Sn$_{4}$S$_{2}$SeTe [Pm, no. 6] (-1% isotropic strain within the (100) plane) was studied in PBE0@PBE, where its calculated E$_{gap}$ equals 1.31 eV.
SnSiSe$_{4}$ [C2, no. 5] (-1.5% isotropic strain within the (010) plane) was studied in HSE06@PBE, where its calculated E$_{gap}$ equals 1.73 eV.
Ga$_{2}$Al$_{3}$P$_{5}$ [I$\bar{4}$m2, no. 119] was studied in HSE, where its calculated E$_{gap}$ equals 2.29 eV.
GeSi$_{2}$N$_{4}$ [R3m, no. 160] was studied in TPSS, where its calculated E$_{gap}$ equals 2.68 eV.
TiTaRuCo [Pmmm, no. 47] (in the unit cell of TiTaRuAl) was studied in GGA-PBEsol, where its calculated E$_{gap}$ equals 0.00 eV.
Within r²SCAN, Y4IrCuZn2 [R-3m] is found to have a calculated E$_{gap}$ of 0.00 eV.
YTaO4 [P-4m2] was studied in HSE06@PBE, where its calculated E$_{gap}$ equals 4.37 eV. As measured, YTaO4 (P2/c) has an optical gap of 5.1 eV (at an unstated temperature, from absorption and luminescence, on a powder).
Cs2TiF6 [P-3m1] (-0.75% biaxial strain in the (0001) plane) was studied in PBE0, where its calculated E$_{gap}$ equals 7.93 eV.